With MACE-MPA-0 (machine-learned potential), we obtain for rhombohedral Ni3IrV4 in No. 166 a volume of 12.9 Å³/atom.

Calculations on orthorhombic Mo13Cu3 in No. 38 with DFT (PBEsol) yield a volume of 14.7 Å³/atom.

Calculations on tetragonal Zn4Cu4Pd4Ti2ZrHf in No. 121 with DFT (PBEsol) yield a volume of 14.5 Å³/atom.

With DFT (PBEsol), we obtain for orthorhombic Ti6Co5 in No. 71 a volume of 13.3 Å³/atom.

Calculations on orthorhombic AlZr3O in No. 63 (biaxially strained by +1.5% in the (001) plane) with HSE06 hybrid DFT yield a volume of 17.4 Å³/atom.

With BEEF-vdW, we obtain for monoclinic AgAuNi2Sb4 in No. 10 a volume of 21.5 Å³/atom.

With vdW-DF3-opt2, we obtain for tetragonal niobium(II) oxide in No. 129 a volume of 11.6 Å³/atom. Measurements on NbO (Pm-3m) find a volume of 12.44 Å³/atom (diffraction).

With r2SCAN meta-GGA, we obtain for ScGe3O6H3 in R3m a volume of 14.1 Å³/atom.

With r2SCAN meta-GGA, we obtain for rhombohedral Sc4Pb2BaO9 in No. 166 a volume of 14.2 Å³/atom.

Calculations on PtIrGeSi in Pm with BLYP yield a volume of 16.8 Å³/atom.

With HSE06 hybrid DFT, we obtain for rhombohedral BiScCa2O6 in No. 148 a volume of 13.2 Å³/atom.

Calculations on orthorhombic Pb4SSe2Te in No. 65 with GFN1-xTB (tight binding) yield a volume of 26.1 Å³/atom.

Calculations on trigonal BAl3P3As in No. 156 with mBEEF yield a volume of 18.8 Å³/atom.

With PET-OMat-S (machine-learned potential), we obtain for orthorhombic SnMo4V in No. 65 (pressurized to 3 GPa) a volume of 15.9 Å³/atom.

With DFT (PBEsol), we obtain for SrAlGe in P-6m2 a volume of 24.8 Å³/atom.

With PET-OMat-S (machine-learned potential), we obtain for rhombohedral AlCu4Ni2 in No. 160 (biaxially strained by -2.4% in the (0001) plane) a volume of 11.5 Å³/atom.